crystal, symmetry, case, method, remark, result, experiment
rhombohedral TlBPAs, R3m, "Ge replacing As (Ge(As)), 14.3% Ge", r2SCAN meta-GGA, -, density of states within about 0.4 eV of the Fermi level 0.134 states/eV per atom, -
orthorhombic HfO₂, Pca2₁, "(100)-oriented surface, 5.3 Å film", PW91, -, electron affinity 3.12 eV, HfO2 (phase not stated): electron affinity = 2.5 eV
trigonal SnSiGe₂, P3m1, "(11-20)-oriented surface, 8.2 Å film, hydrogen-capped", r2SCAN meta-GGA, -, ionization potential 4.84 eV, -
Fe2Co3Ni3, P-4m2, -, TPSS, doubtful: it includes the strain energy of another functional's geometry, energy of formation -0.05 eV per atom, -
CoNi3Si4, P21/m, -, vdW-DF-cx, -, density of states within about 0.4 eV of the Fermi level 0.295 states/eV per atom, -
rhombohedral TaNb₅Fe₇, R3m, -, DFT (PBE), -, density of states within about 0.4 eV of the Fermi level 1.102 states/eV per atom; spin polarisation near the Fermi level -5.45 %; largest spin moment on one atom 1.414 μB, -
trigonal WMoSe₃Te, P3m1, "neutral antisite Mo on the W sublattice (Mo(W)), 24-atom cell", HSE06@PBE, -, calculated widest gap near the Fermi level 1.098 eV; calculated gap between filled and empty levels 1.098 eV, -
cubic AlSb, -, "(110)-oriented surface, 6.5 Å film", r2SCAN meta-GGA, doubtful: it includes the strain energy of another functional's geometry, surface energy 0.69 J/m², -
tetragonal Cu₂S, I4₁/amd, -, DFT-LDA, -, density of states within about 0.4 eV of the Fermi level 0.081 states/eV per atom, -
triclinic Sb₂SeTe₂, P1, "neutral Se self-interstitial (Seᵢ), 30-atom cell, from the pure elements", PBE+D3(BJ), doubtful: it includes the strain energy of another functional's geometry, defect formation energy 0.63 eV, -
In2Ga2AlAs5, R3m, "(11-20) surface, 8.2 Å film", DFT (PBEsol), -, ionization potential 5.05 eV, -
zinc-blende AlAs, F-43m, "(110) surface, 18.1 Å film", MS2, -, electron affinity 4.41 eV, AlAs (F-43m): electron affinity = 3.5 eV (approximate value)
NbSi2, -, "(0001) film, about 13 Å thick, with Hf for the outermost Nb", DFT (PBE), -, mean distance to the nearest neighbour 2.608 Å; height between the outermost atoms 11.30 Å; distance from a replaced site to the nearest atom of the rest of the film 2.705 Å, -
orthorhombic CuS, Cmcm, "(001)-oriented surface, 21.9 Å film", DFT (PBE), -, surface energy 0.56 J/m², -
tetragonal SrCu₂Sb₂, P4/nmm, "(100)-oriented surface, 9.0 Å film", optB88-vdW, -, calculated band gap 0.00 eV, "bulk SrCu2Sb2 (P4/nmm): band gap = 0 eV (a metal, no gap)"
trigonal Rb₂SnF₆, P-3m1, "(10-10)-oriented surface, 10.7 Å film", r2SCAN meta-GGA, -, calculated band gap 6.22 eV, -
MnCrGe2, Fm-3m, -, DFT (PBE), -, density of states within about 0.2 eV of the Fermi level 0.385 states/eV per atom; mean Fermi velocity 4.648 10⁵ m/s; spin polarisation near the Fermi level -40.14 %; largest spin moment on one atom 2.792 μB, -
orthorhombic BaSi₆N₈O, Imm2, "neutral Si self-interstitial (Siᵢ), 32-atom cell", mBJ, -, calculated widest gap near the Fermi level 1.957 eV; calculated gap between filled and empty levels 1.957 eV, -
monoclinic Mg₂Ge₃O₈, C2/m, -, DFT (PBEsol), -, mean electron mass 0.33 electron masses, -
orthorhombic SnO, Pmn2₁, "2D form, 2 layers", HSE06+D3(BJ)-ATM, -, calculated band gap 2.81 eV, "SnO (P4/nmm): optical gap = 4.2 eV (nanostructure, 1 layer, electron energy-loss onset)"
rhombohedral CaCN₂, R-3m, "neutral C-site vacancy (V(C)), 52-atom cell", r2SCAN meta-GGA, -, mean outward shift of the defect site's first shell of neighbours -0.587 Å; largest shift of a host atom 0.587 Å, -
monoclinic Fe₂Ni₃, C2/m, "(100)-oriented surface, 10.8 Å film", DFT (PBE), -, work function 4.54 eV, -
Mn2AlB2 MAB phase, Cmmm, "(100) surface, 8.6 Å film", DFT (PBEsol), -, work function 4.60 eV, -
monoclinic Sc₂InN₃, C2/m, -, DFT (PBEsol), -, lattice constant a 10.16 Å; lattice constant b 4.526 Å; lattice constant c 6.414 Å; density 5.873 g/cm³; mean distance to the nearest neighbour 2.232 Å; β of the conventional cell 108.9 °, -
tetragonal WGeSi, I4mm, "(110)-oriented surface, 9.2 Å film", DFT-LDA, -, density of states within about 0.2 eV of the Fermi level 0.601 states/eV per atom, -
rhombohedral Al₂AsSb, R3m, "(11-20)-oriented surface, 12.7 Å film", DFT (PBEsol), -, calculated smallest direct gap 1.150 eV, -
cubic Rb, Im-3m, -, PBEsol+D3(BJ), -, calculated band gap 0.00 eV, "band gap = 0 eV (a metal, no gap)"
RuGeS, Pmn21, "(100) surface, 7.4 Å film", WC, -, ionization potential 4.59 eV, -
hexagonal LiAg₃, P6₃/mmc, "neutral Li-site vacancy (V(Li)), under +3% of biaxial strain in the (0001) plane, 24-atom cell", DFT (PBEsol), doubtful, density of states within about 0.4 eV of the Fermi level 0.272 states/eV per atom, -
Pt2Mo-type VNi2, Immm, "(010) surface, 5.3 Å film", DFT (PBEsol), -, surface energy 3.27 J/m², -
Ag, -, "(10-10) surface slab, about 10 Å thick, with Pd for the outermost Ag", PW91, -, work function 4.83 eV, -
hexagonal Be₅Zr, P6/mmm, -, DFT-LDA, -, density of states within about 0.4 eV of the Fermi level 0.247 states/eV per atom, -